Cu2SnS3 (Cc)
functional: r²SCAN+rVV10
remark: doubtful: it includes the strain energy of another functional's geometry
E$_{form}$: -0.5 eV/atom
measured: formation enthalpy -263.8 kJ/mol (powder, measured enthalpy of 2CuS + SnS reaction)

Cd$_{2}$ZnS$_{2}$Se (Imm2)
functional: PET-OMAD-S (machine-learned potential)
E$_{form}$: -0.7 eV/atom

Co$_{2}$NiSi$_{6}$ (Immm)
functional: DFT (PBE)
remark: doubtful: it includes the strain energy of another functional's geometry
E$_{form}$: -0.4 eV/atom

HfZrS$_{4}$ (P2/m), nanosheet, 1 layer
functional: DFT-LDA
remark: doubtful: it includes the strain energy of another functional's geometry
E$_{form}$: -1.6 eV/atom

IrNiCuAl$_{3}$ (P4mm)
functional: SevenNet-0 (machine-learned potential)
remark: doubtful: it relaxed to a cell whose proportions differ from the given one's by over 8%
E$_{form}$: -0.6 eV/atom

W$_{2}$MoCrN$_{4}$ (Cm)
functional: r2SCAN meta-GGA
remark: doubtful: it includes the strain energy of another functional's geometry
E$_{form}$: -0.4 eV/atom

sellaite (magnesium fluoride)
functional: DFT-LDA
remark: doubtful: it includes the strain energy of another functional's geometry
E$_{form}$: -3.8 eV/atom
measured: formation enthalpy -1120 kJ/mol (298 K, thermochemical tables)

PbGeSi$_{4}$C$_{4}$Sn$_{2}$ (Cm)
functional: DFT (PBE)
remark: doubtful: it includes the strain energy of another functional's geometry
E$_{form}$: 0.4 eV/atom

W$_{2}$MoS$_{5}$Se (Cm)
functional: DFT-LDA
remark: doubtful: it includes the strain energy of another functional's geometry
E$_{form}$: -1.0 eV/atom

Hf$_{3}$S$_{4}$Se$_{2}$ (C2/m), nanosheet, 1 layer
functional: rev-vdW-DF2
remark: doubtful: it includes the strain energy of another functional's geometry
E$_{form}$: -1.6 eV/atom

ScAlO$_{3}$ (scandium aluminate) (R3c)
functional: DFT (PBE)
remark: doubtful: it includes the strain energy of another functional's geometry
E$_{form}$: -3.2 eV/atom

InAl$_{2}$N$_{3}$ (Cmc2$_{1}$)
functional: r2SCAN meta-GGA
E$_{form}$: -1.1 eV/atom

hexagonal tungsten disilicide (P6$_{4}$22)
functional: DFT (PBEsol)
remark: doubtful: it includes the strain energy of another functional's geometry
E$_{form}$: -0.4 eV/atom
measured: WSi2 (I4/mmm): formation enthalpy -94.1 kJ/mol, or -0.325 eV/atom (298 K)

InGaScAlO$_{6}$ (Cm)
functional: DFT (PBE)
E$_{form}$: -2.5 eV/atom

Al10Ga2C3 (C2)
functional: SevenNet-l3i5 (machine-learned potential)
E$_{form}$: 0.3 eV/atom

B20 NiSi (P213)
functional: DFT (PBEsol)
E$_{form}$: -0.5 eV/atom
measured: NiSi (Pnma): formation enthalpy -89.6 kJ/mol (298 K)

InSc$_{3}$O$_{6}$ (R3)
functional: DFT (PBE)
remark: doubtful: it includes the strain energy of another functional's geometry
E$_{form}$: -3.0 eV/atom

6R-tantalum diselenide (R3m)
functional: r2SCAN meta-GGA
remark: doubtful: it includes the strain energy of another functional's geometry
E$_{form}$: -0.9 eV/atom

SnBiSbTe$_{4}$ (R3m)
functional: r2SCAN meta-GGA
remark: doubtful: it includes the strain energy of another functional's geometry
E$_{form}$: -0.2 eV/atom

Fe$_{2}$PtPd (Cmmm)
functional: DFT (PBEsol)
E$_{form}$: -0.1 eV/atom

CrTaC$_{2}$ (R-3m)
functional: DFT (PBE)
remark: doubtful: it includes the strain energy of another functional's geometry
E$_{form}$: -0.2 eV/atom

CuSnO$_{2}$ (P4mm)
functional: optB86b-vdW
remark: doubtful: it includes the strain energy of another functional's geometry
E$_{form}$: -1.0 eV/atom

Pd$_{4}$SeO$_{3}$ (I-42m)
functional: DFT-LDA
E$_{form}$: -0.5 eV/atom

BiSbSeTe2 (Pm)
functional: rev-vdW-DF2
E$_{form}$: -0.2 eV/atom